| Crystal | Symmetry | System | Method | Remark | Result | experiment |
|---|---|---|---|---|---|---|
| rocksalt scandium nitride | - | - | PBE | - | Poisson's ratio (Hill) 0.191; polycrystalline longitudinal sound velocity 9.795 km s⁻¹; vt (polycrystal) 6.056 km s⁻¹; Debye temperature ΘD from the average sound velocity 880.3 K | Debye temperature = 721 K |
| MoO3 | Pm-3m | - | r2SCAN | - | Poisson's ratio (Hill) 0.274; polycrystalline longitudinal sound velocity 9.493 km s⁻¹; vt (polycrystal) 5.301 km s⁻¹; Debye temperature ΘD from the average sound velocity 735.9 K | MoO3 (Pnma): Debye temperature = 340 K (calorimetric, specific heat) |
| vacancy-ordered double perovskite rubidium hexabromoplatinate | - | at the lattice parameters of Rb2SeBr6 | PBE | - | Poisson's ratio (Hill) 0.265; polycrystalline longitudinal sound velocity 1.777 km s⁻¹; vt (polycrystal) 1.004 km s⁻¹; Debye temperature ΘD from the average sound velocity 101.2 K | - |
| In4CN3 | Pm-3m | on the lattice of Hf4CN3 | PBEsol | - | Poisson's ratio (Hill) 0.295; polycrystalline longitudinal sound velocity 6.883 km s⁻¹; vt (polycrystal) 3.709 km s⁻¹; Debye temperature ΘD from the average sound velocity 545.6 K | - |
| CsSrI3 | Pm-3m | - | AM05 | - | Poisson's ratio (Hill) 0.318; polycrystalline longitudinal sound velocity 2.562 km s⁻¹; vt (polycrystal) 1.323 km s⁻¹; Debye temperature ΘD from the average sound velocity 119.2 K | - |
| L12 lanthanum tristannide | Pm-3m | - | r2SCAN | - | Poisson's ratio (Hill) 0.287; polycrystalline longitudinal sound velocity 3.658 km s⁻¹; vt (polycrystal) 1.998 km s⁻¹; Debye temperature ΘD from the average sound velocity 219.7 K | Debye temperature = 205 K (calorimetric, experimental value quoted from Bucher et al.) |
| cubic calcium iron hydride | Fm-3m | at the lattice parameters of Ca2OsH6 | PBEsol | - | Poisson's ratio (Hill) 0.162; polycrystalline longitudinal sound velocity 6.014 km s⁻¹; vt (polycrystal) 3.820 km s⁻¹; Debye temperature ΘD from the average sound velocity 577.7 K | - |
| cubic AgKSiF6 | F-43m | - | PBE | - | Poisson's ratio (Hill) 0.384; polycrystalline longitudinal sound velocity 3.998 km s⁻¹; vt (polycrystal) 1.734 km s⁻¹; Debye temperature ΘD from the average sound velocity 229.9 K | - |
| cubic CSiO4 | F-43m | - | PBEsol | - | Poisson's ratio (Hill) 0.330; polycrystalline longitudinal sound velocity 11.38 km s⁻¹; vt (polycrystal) 5.735 km s⁻¹; Debye temperature ΘD from the average sound velocity 806.4 K | - |
| CsCl-type ruthenium monosilicide | Pm-3m | - | PBEsol | - | Poisson's ratio (Hill) 0.311; polycrystalline longitudinal sound velocity 7.100 km s⁻¹; vt (polycrystal) 3.719 km s⁻¹; Debye temperature ΘD from the average sound velocity 536.4 K | - |
| CdSe | Fm-3m | started as Pnma | PBE+D3(BJ) | - | Poisson's ratio (Hill) 0.304 | CdSe (P63mc): Poisson's ratio = 0.37 |
| rocksalt barium telluride | Fm-3m | - | r2SCAN | - | Poisson's ratio (Hill) 0.255; polycrystalline longitudinal sound velocity 3.308 km s⁻¹; vt (polycrystal) 1.898 km s⁻¹; Debye temperature ΘD from the average sound velocity 177.7 K | - |
| cubic perovskite KMnF3 | Pm-3m | - | PBE | not the ground state | Poisson's ratio (Hill) 0.315; polycrystalline longitudinal sound velocity 5.474 km s⁻¹; vt (polycrystal) 2.844 km s⁻¹; Debye temperature ΘD from the average sound velocity 381.5 K | Poisson's ratio = 0.294 (perovskite, single crystal, 298 K, Hill average of single-crystal constants, ultrasonic pulse), longitudinal speed of sound = 5.581 km/s (cubic perovskite, 298 K, Hill average of single-crystal elastic constants, ultrasonic pulse), transverse speed of sound = 3.08 km/s (perovskite structure, polycrystal), Debye temperature = 408.7 K (cubic perovskite, 298 K, from elastic constants, from room-temperature elastic constants, Hill average, ultrasonic pulse) |
| B1 yttrium nitride | - | - | r2SCAN | - | Poisson's ratio (Hill) 0.198; polycrystalline longitudinal sound velocity 7.655 km s⁻¹; vt (polycrystal) 4.696 km s⁻¹; Debye temperature ΘD from the average sound velocity 630.4 K | - |
| ZrNF | F-43m | - | vdW-DF-C09 | - | Poisson's ratio (Hill) 0.350; polycrystalline longitudinal sound velocity 7.195 km s⁻¹; vt (polycrystal) 3.459 km s⁻¹; Debye temperature ΘD from the average sound velocity 512.4 K | - |
| cubic magnesium cadmium gallium oxide MgCdGa4O8 | F-43m | - | LDA | - | Poisson's ratio (Hill) 0.338; polycrystalline longitudinal sound velocity 6.759 km s⁻¹; vt (polycrystal) 3.344 km s⁻¹; Debye temperature ΘD from the average sound velocity 505.1 K | - |